First-principles data

Formula; Space group; Case; Functional; Remark; Highest optical phonon frequency at Γ [cm-1]; measured
TiTa3Al2C2; P3m1; -; DFT (PBEsol); without LO-TO splitting; 687; -
LaNi2B2C; I4/mmm; -; PET-OMAD-S (machine-learned potential); without LO-TO splitting; 1231; -
ZnSiO3; R-3c; -; MACE-MPA-0 (machine-learned potential); without LO-TO splitting; 989; -
α-Ti; P63/mmc; +0.8% biaxial strain in the (0001) plane; r2SCAN meta-GGA; without LO-TO splitting; 175; -
B1 ScSe; -; -; PET-OMat-S (machine-learned potential); without LO-TO splitting; 227; -
KLaO2; R-3m; -; DFT (PBEsol); without LO-TO splitting; 413; -
CuAl; Pm-3m; -; DFT (PBEsol); without LO-TO splitting; 254; -
ScInGaN3; P3m1; -; SevenNet-0 (machine-learned potential); without LO-TO splitting; 547; -
TiSiC2; P-4m2; -; DFT (PBEsol); without LO-TO splitting; 760; -
InSb-I; -; -; PET-OMAD-S (machine-learned potential); without LO-TO splitting; 175; highest zone-centre phonon = 179.6 cm⁻¹ (zincblende, 300 K, polarized micro-Raman)
chalcopyrite CdSiAs2; -; -; DFT (PBEsol); without LO-TO splitting; 381; -
NbN; I41md; -; DFT (PBEsol); without LO-TO splitting; 587; -
Ti2TaRu3; P4/mmm; -; DFT (PBEsol); without LO-TO splitting; 311; -
B2 NiAl; Pm-3m; at 5 GPa; DFT (PBEsol); without LO-TO splitting; 321; -
rock-salt TiC; -; at 6 GPa; MEAM (force field); without LO-TO splitting; 690; -
beta1-Ni3Si; -; -1.6% uniaxial strain along [111]; DFT (PBEsol); without LO-TO splitting; 346; -